Computed values

1. Hf3Ta2NbC6 (space group P3m1), Ti substituting for Hf (site 2 of 3), 1 in 9: r2SCAN+SOC N(E) within ~0.4 eV of EF 0.241 states/eV per atom
2. SmAgPb (space group P6₃mc), (101̄0) slab, 8.5 Å thick: DFT-PBEsol total magnetic moment per atom 1.97 μB/atom
3. VMoSi, (101̄0) slab, thickness ≈ 12 Å, indices referred to the ordered cell: DFT (r2SCAN) N(E) within ~0.2 eV of EF 0.685 states/eV per atom
4. Y2GaTe (space group Cmcm): PET-OMat-S (machine-learned potential) Voigt–Reuss–Hill shear modulus 37.50 GPa, polycrystalline Young's modulus (Hill) 93.69 GPa, polycrystalline Poisson's ratio ν (Hill average) 0.249, isotropic aggregate VP 4.379 km/s, isotropic aggregate VS 2.531 km/s, Debye temperature ΘD from the average sound velocity 280.2 K
5. ZrTa₄C₅ (space group I4/mmm): optPBE-vdW calculated band gap Eg 0.00 eV
6. ordered TiTa₀.₅Nb₁.₅ (space group P1̄), (100) slab, 10.4 Å thick: vdW-DF-cx N(E) within ~0.2 eV of EF 1.392 states/eV per atom
7. MgNiIn (space group Pnma), (100) slab, 8.5 Å thick: hybrid DFT (HSE06) N(E) within ~0.2 eV of EF 0.532 states/eV per atom
8. LaPtAuAl₂ (space group P4/nmm), (100) slab, 8.7 Å thick: MS-B86bl work function Φ 3.77 eV
9. ordered Hg₀.₅Mg₀.₅Te (space group R3m), (112̄0) slab, 9.2 Å thick: DFT-PBEsol electron affinity χ 4.08 eV
10. Cs₂MgBr₄ (space group I4/mmm): PET-MAD-S 1.6 (machine-learned potential) average volume per atom 36.9 Å³ per atom
11. CsAg₃F₆ (space group P1), neutral vacant Ag site (VAg) (site 2 of 3), 30-atom supercell, elemental reference states: DFT-PBEsol energy of formation 0.23 eV
12. PtAgO2 (space group P2/m), (001) surface, 14.0 Å film: DFT (r2SCAN) (remark: doubtful) work function Φ 5.64 eV
13. Ba₂H₃Br (space group P3̄m1): DFT (r2SCAN) lattice constant a 4.457 Å, c 7.623 Å; vs expt.: a = 4.449, c = 7.545 Å (diffraction)
14. SrMgAg₅ (space group I4̄m2), neutral interstitial H (Hᵢ), 28-atom supercell, elemental reference states: hybrid DFT (HSE06) (remark: doubtful: it includes the strain energy of another functional's geometry) energy of formation 0.24 eV
15. TaCo₆Ge₆ (space group P6/mmm), (101̄1) slab, 11.2 Å thick: PET-OMat-S (machine-learned potential) surface energy σ 1.40 J m-2
16. Hf₂ZnC (space group P2₁/m), neutral vacant Zn site (VZn), 32 atoms/cell: DFT (r2SCAN) average outward breathing displacement of the defect's nearest neighbours 0.001 Å, largest displacement magnitude among host-lattice atoms 0.049 Å